When CdSnMg2Te4 in C2/m is calculated with DFT-PBEsol, the shear modulus (Hill average) is 26.76 GPa, the Young's modulus (Hill average) is 68.28 GPa, the Poisson's ratio (Hill average) is 0.276, the longitudinal speed of sound in a polycrystal is 3.807 km/s, the transverse speed of sound in a polycrystal is 2.118 km/s and the elastic Debye temperature is 232.7 K.
We ran DFT (LDA) on Al4Ni2CoTa in P4/mmm (remark: doubtful: it includes the strain energy of another functional's geometry) and found that its formation energy is -0.45 eV/atom.
When Pt2SnS3Se3 in P3m1 (-0.8% biaxial strain in the (0001) plane) is calculated with DFT (LDA), the hole mass (harmonic mean over directions) is 0.711 m_e.
When CoIr2W in I4/mmm (spins 90° spiral) is calculated with DFT-PBEsol, the density of states within about 0.4 eV of the Fermi level is 0.914 states/eV per atom, the largest spin moment on one atom is 1.031 μB and the energy relative to the parallel start is 12.73 meV per Co atom.
When NaNbS2 in P-6m2 (-3% biaxial strain in the (0001) plane) is calculated with HLE17 (remark: doubtful), the hole mass (harmonic mean over directions) is 0.697 m_e.
We ran PET-OMat-S (machine-learned potential) on Al4CoGd in Cmcm and found that its formation energy is -0.51 eV/atom.
We ran DFT (r2SCAN) on Mg3S2Se in R3m and found that its mean electron effective mass is 0.26 m_e.
We ran DFT-PBEsol on Pb2HgSTeSe in Cm and found that its density is 8.523 g/cm³, its mean distance to the nearest neighbour is 2.851 Å, its lattice constant a is 21.70 Å, its lattice constant b is 4.179 Å, its lattice constant c is 7.705 Å and its β of the conventional cell is 107.8 °.
When ordered AlP0.8As0.2 in R-3m is calculated with hybrid DFT (HSE06) (remark: doubtful: it includes the strain energy of another functional's geometry), the formation energy is -0.36 eV/atom.
When Ba2InBi5 in I4mm is calculated with DFT-PBEsol, the density of states within about 0.2 eV of the Fermi level is 0.592 states/eV per atom.
We ran DFT (r2SCAN) on GaIn5Sb6 in C222 (+2% biaxial strain in the (010) plane) and found that its volume is 34.8 Å³/atom.
As measured, CaTaN2 (R-3m) has a formation enthalpy of -643.7 kJ/mol, or -1.668 eV/atom (powder, high-temperature oxide melt drop solution calorimetry). When CaTaN2 in I41/amd is calculated with DFT-PBEsol, the formation energy is -1.21 eV/atom.
We ran optPBE-vdW on ScMn3S4 in R-3m and found that its volume is 17.3 Å³/atom.
When SbGaCl6 in R-3 is calculated with DFT (LDA), the mean electron effective mass is 0.91 m_e.
When InGa2NSb2 in Cm is calculated with r²SCAN+D4, the density of states within about 0.2 eV of the Fermi level is 0.140 states/eV per atom.
We ran hybrid DFT (HSE06) on SnCdTeSe in P4/mmm (at 3 GPa) and found that its density of states within about 0.2 eV of the Fermi level is 0.129 states/eV per atom.
We ran hybrid DFT (HSE06) on Al2Ag6Ni3Ir in P3m1 (on the lattice of IrNi3Cu6Al2) and found that its computed band gap is 0.00 eV.
When SnPt4Sr2GeSi2 in P-4m2 is calculated with TASK, the density of states within about 0.2 eV of the Fermi level is 0.361 states/eV per atom.
We ran PET-OMat-S (machine-learned potential) on ZnAl2Fe9 in P-3m1 and found that its formation energy is -0.13 eV/atom.
When Pu2SOF2 in P-4m2 is calculated with HSE12s, the net magnetic moment is 1.67 μB/atom.
We ran DFT-PBEsol on Sn8Pt3Pd in Pm-3m (remark: doubtful) and found that its refractive index at 589 nm is 2.967 and its refractive index at 193 nm is 0.956.
We ran DFT (r2SCAN) on SnY4Te4 in C2/m (-1.5% biaxial strain in the (100) plane) and found that its lattice constant a is 14.72 Å, its lattice constant b is 4.315 Å, its lattice constant c is 10.60 Å, its density is 5.584 g/cm³, its mean distance to the nearest neighbour is 3.064 Å and its shortest distance from Y to its first shell of neighbours is 3.043 Å.
Experimentally, Al4C3 (R-3m) has a band gap of 3.0 eV (approximate value). We ran mBJ on rhombohedral aluminium carbide and found that its computed band gap is 2.02 eV.
We ran vdW-DF3-opt1 on LiCdI3 in C2/m and found that its hole mass (harmonic mean over directions) is 0.754 m_e.
We ran MACE-MPA-0 (machine-learned potential) on ScNaS2O8 in C2/m (remark: without LO-TO splitting) and found that its highest zone-center phonon frequency is 1226 cm-1.
When dimagnesium germanide in Pnma is calculated with DFT (LDA), the density of states within about 0.4 eV of the Fermi level is 0.204 states/eV per atom.
When Pt3Ge in I4/mcm (at 3 GPa) is calculated with DFT (r2SCAN), the change in volume is -1.286 %.
When Fe2O3 (hematite, R-3c) at ambient pressure is measured, the ordered moment is 4.9 μB (for Fe, bulk). When alpha-Fe2O3 in R-3c (at 5 GPa) is calculated with DFT (r2SCAN) (remark: doubtful: the run may have ended in a false, metastable or unconverged electronic or spin state), the density of states within about 0.2 eV of the Fermi level is 0.208 states/eV per atom, the spin polarisation near the Fermi level is -100 % and the largest spin moment on one atom is 0.972 μB.
We ran PET-OMat-S (machine-learned potential) on NpIr2Si2 in P4/nmm (+1.5% uniaxial strain along [001]) (remark: not the ground state) and found that its lowest optical phonon at the zone centre (negative if imaginary) is 60.12 cm⁻¹.
When Al3Ga3In2N8 in P3m1 is calculated with r²SCANh, the computed smallest direct gap is 2.130 eV.
We ran hybrid DFT (HSE06) on ZrCu2Sr2Se5 in C2/m (+3% uniaxial strain along [010]) and found that its computed band gap is 0.75 eV.
We ran DFT (r2SCAN) on Rh6ZrHf3Y2 in I4mm and found that its formation energy is -0.92 eV/atom.